Simulation summary

Na₂La₂Sn₃O₁₀ (space group No. 139); B3LYP; calculated bandgap energy: 3.79 eV
PbCaHf₂O₆ (space group No. 123); HSE06@PBE; calculated bandgap energy: 4.45 eV
Ti (space group R-3m); PW91; calculated bandgap energy: 0.00 eV; vs observed: Ti (P63/mmc): band gap = 0 eV (a metal, no gap)
Sc₂TaNbN₄ (space group No. 156), P3m1 chemical order, 30% hetero-pairs; PBE; calculated bandgap energy: 0.00 eV
GeSi₅C₅Sn (space group No. 146), under biaxial strain of -2% in the (0001) plane; HSE06@PBE; calculated bandgap energy: 2.53 eV
NbSSe, free-standing 2D crystal, uniaxially strained in-plane by +0.75%, normal to a shortest lattice vector; RPBE+SOC; calculated bandgap energy: 0.00 eV
Ge₂SnN₄ (space group No. 6); HSE06@PBE; calculated bandgap energy: 2.38 eV
Ga₂NP (space group No. 156), same cell size and shape as Al₂NP; PBE; calculated bandgap energy: 0.00 eV
LaYS₃ (space group No. 156), +1% strain along the [112̄0] axis, no transverse cell relaxation; GW (G₀W₀@PBE); calculated bandgap energy: 3.10 eV; vs observed: unstrained LaYS3 (P21/m): band gap = 2.0 eV (at an unstated temperature)
BaSnHf2O6 (space group P4/mmm); HSE06@PBE; calculated bandgap energy: 4.32 eV
LaAlO₃ (space group No. 140); PBE0@PBE; calculated bandgap energy: 5.94 eV; vs observed: LaAlO3 (perovskite, R-3c): band gap = 5.6 eV
KTlIn₂C₂ (space group No. 187); PBEsol; calculated bandgap energy: 0.00 eV